Q: What does GGA-PBEsol give for Ga2BN3 (space group Imm2)?
A: The V/N is 9.3 Å³ per atom.

Q: What does r²SCAN+D3(BJ) give for CuO2 (space group R-3m)?
A: The V/N is 9.7 Å³ per atom.
When CuO2 (Fmmm) is measured, the volume is 18.93 Å³/atom (diffraction).

Q: What does r²SCAN give for YAgSn (space group P63mc)?
A: The V/N is 23.8 Å³ per atom.

Q: What does r²SCAN give for Ba2SrNb2O8 (space group R-3m)?
A: The V/N is 17.0 Å³ per atom.

Task: estimate the GGA-PBEsol result for HfZrNi2Ge2 (space group Pmn21).
Answer: V/N 15.1 Å³ per atom

Task: estimate the SevenNet-l3i5 (machine-learned potential) result for Pb5SSe4 (space group Immm).
Answer: V/N 29.5 Å³ per atom

Q: What does PET-OMat-S (machine-learned potential) give for Hg3CdS2Te2 (space group Cm)?
A: The V/N is 31.6 Å³ per atom.

Q: What does r²SCAN give for Mg2SiSe4 (space group Fd-3m)?
A: The V/N is 22.1 Å³ per atom.

Q: What does PET-OMat-S (machine-learned potential) give for CoNiIn6 (space group Pmn21)?
A: The V/N is 21.4 Å³ per atom.

Q: What does r²SCAN give for FrTl2Cl3 (space group I4/mmm)?
A: The V/N is 37.8 Å³ per atom.

Task: estimate the GGA-PBEsol result for Hf7NbIn4 (space group Cm) (remark: doubtful: it relaxed to a cell whose proportions differ from the given one's by over 8%).
Answer: V/N 20.8 Å³ per atom

Q: What does GGA-PBEsol give for Ba2AgAu4Sb3 (space group P-4m2)?
A: The V/N is 25.1 Å³ per atom.

Q: What does r²SCAN give for BeZn2SSe2 (space group Imm2)?
A: The V/N is 19.8 Å³ per atom.

Task: estimate the r²SCAN+D3(BJ) result for RhGaSe3 (space group P21/m).
Answer: V/N 22.7 Å³ per atom

Q: What does r²SCAN+D3(BJ) give for AlAsSiS (space group P3m1)?
A: The V/N is 22.5 Å³ per atom.

Task: estimate the r²SCAN result for Nb5Co (space group P4/mmm).
Answer: V/N 16.7 Å³ per atom

Q: What does r²SCAN give for Nb2Mo3 (space group P4/mmm)?
A: The V/N is 16.5 Å³ per atom.

Task: estimate the r²SCAN result for SrCuSF (space group P4/nmm).
Answer: V/N 16.8 Å³ per atom
In experiments on it, the volume is 16.94 Å³/atom (diffraction).

Q: What does SevenNet-0 (machine-learned potential) give for Mn2Fe3Pd3Ni2 (space group P4mm) (remark: not the ground state; doubtful: it relaxed to a cell whose proportions differ from the given one's by over 8%)?
A: The V/N is 12.6 Å³ per atom.

Task: estimate the PET-OMAD-S (machine-learned potential) result for HgGa2Te2Se2 (space group P1).
Answer: V/N 28.4 Å³ per atom

Q: What does GGA-PBEsol give for Ba3Sr3SnGeO2 (space group R-3m)?
A: The V/N is 28.4 Å³ per atom.

Task: estimate the GGA-PBEsol result for CsRbCa2Bi2 (space group P4mm).
Answer: V/N 42.7 Å³ per atom

Task: estimate the HSE result for BiSbGe2O7 (space group C2).
Answer: V/N 14.5 Å³ per atom

Task: estimate the PET-MAD-S 1.6 (machine-learned potential) result for MgPd2Zn5 (space group C2/m).
Answer: V/N 15.0 Å³ per atom

Task: estimate the HSE result for BeP2 (space group C2/c).
Answer: V/N 15.7 Å³ per atom

Task: estimate the r²SCAN result for Cr4Fe (space group I4/m).
Answer: V/N 11.3 Å³ per atom

Q: What does r²SCAN give for Mg2PdH4 (space group I4/mmm)?
A: The V/N is 9.0 Å³ per atom.

Task: estimate the GGA-PBEsol result for Li2TlAsI6 (space group R-3).
Answer: V/N 35.8 Å³ per atom

Task: estimate the HSE result for Be2SnSiAs4 (space group I-4).
Answer: V/N 20.4 Å³ per atom

Task: estimate the BEEF-vdW result for SrCaLaFe3O9 (space group P3m1).
Answer: V/N 11.4 Å³ per atom

Q: What does MACE-MPA-0 (machine-learned potential) give for Hf3NbCN2 (space group Imm2)?
A: The V/N is 13.2 Å³ per atom.

Q: What does MEAM (force field) give for CoNi3 (space group P4/mmm)?
A: The V/N is 11.0 Å³ per atom.